Calculated properties

WMoO6 (space group P21), +2.25% shear strain between [100] and [010]; PET-OMat-S (machine-learned potential); strain energy per atom: 1.225 meV per atom; shear stress component: 1.238 GPa
LaNaS₂ (space group #141); PBEsol; ΔH_f: -1.86 eV/atom
GeSi₂N₄ (space group #6), -3% biaxial strain in the (100) plane; PBE+D3; hole eff. mass (directional harmonic avg.): 1.284 m0
alpha-BiI, +1.2% shear strain between [010] and [100]; r2SCAN+D3(BJ); calculated minimum vertical band gap: 0.923 eV [measured: BiI (C2/m): band gap 0.17 eV (roughly, a direct gap, at 80 K, by angle-resolved photoemission, on a single crystal)]
Nb₃P (space group #121), at 20 GPa; WC (remark: doubtful: the average over energy may be far from the value at the Fermi level itself, and can even change the other way); density of states within about 0.4 eV of the Fermi energy: 0.792 states/eV per atom
Na₃BrI₂ (space group #164), +3% biaxial strain in the (0001) plane, other dimensions held; PBEsol; strain energy per atom: 6.570 meV per atom; direction-averaged in-plane stress σ_ip (positive for tension): 1.087 GPa
AlGaNP (space group #160); PBEsol; average volume per atom: 15.1 Å³ per atom
Ni₃Co₃FeMn (space group #99), +4.5% uniaxial strain along [001], other dimensions held; PBEsol; magnetic moment: 1.45 Bohr magnetons per atom
Pu2C3-type Y₂C₃; PBEsol; average volume per atom: 13.5 Å³ per atom
Co₂Ti₂Ba₂As₄O (space group #139), -1.2% biaxial strain in the (001) plane; PBE; magnetic moment: 0.08 Bohr magnetons per atom
Na (space group #229); PBEsol; density of states within about 0.2 eV of the Fermi energy: 0.460 states/eV per atom; avg. Fermi velocity v_F: 10.65 10⁵ m/s; direction-averaged ω_p: 6.021 eV; ρ_0λ averaged over transport directions: 14.03 10⁻¹⁶ Ω m² [measured: plasma energy 5.91 eV (from optical plasma edge, core polarisation neglected)]
GaIn₂Sb₃ (space group #119); PBEsol; lowest zone-centre optic mode frequency (negative when imaginary): 33.47 cm^-1